First-principles data

In experiments on Ni (Fm-3m), the volume is 10.94 Å³/atom (293 K, diffraction). When Ni in Im-3m is calculated with RPBE, the volume per atom is 11 A^3/atom.

When titanium zirconium oxide (TiZrO4) in R-3m (at 6 GPa) is calculated with PBE, the volume per atom is 10 A^3/atom.

When magnesium cadmium tin oxide (MgCdSn2O6) in R3 (+3% uniaxial strain along [0001]) is calculated with PBEsol, the volume per atom is 12 A^3/atom.

We ran PBEsol on Mn4Cu4PAs3 in Amm2 (-1% biaxial strain in the (001) plane) (remark: not the ground state) and found that its volume per atom is 13 A^3/atom.

When Mn2CoPdNi12 in I4/mmm is calculated with PBEsol, the volume per atom is 11 A^3/atom.

When unstrained CdSe (P63mc) is measured, the volume is 28.05 Å³/atom (diffraction). When zinc-blende cadmium selenide in F-43m (-1.5% biaxial strain in the (111) plane) is calculated with PET-OMat-S (machine-learned potential), the volume per atom is 29 A^3/atom.

We ran PBEsol on magnesium gallium antimonide (Mg4GaSb) in R-3m and found that its volume per atom is 24 A^3/atom.

When Pt2Se3Te in P3m1 (-1.6% biaxial strain in the (0001) plane) is calculated with rev-vdW-DF2, the volume per atom is 22 A^3/atom.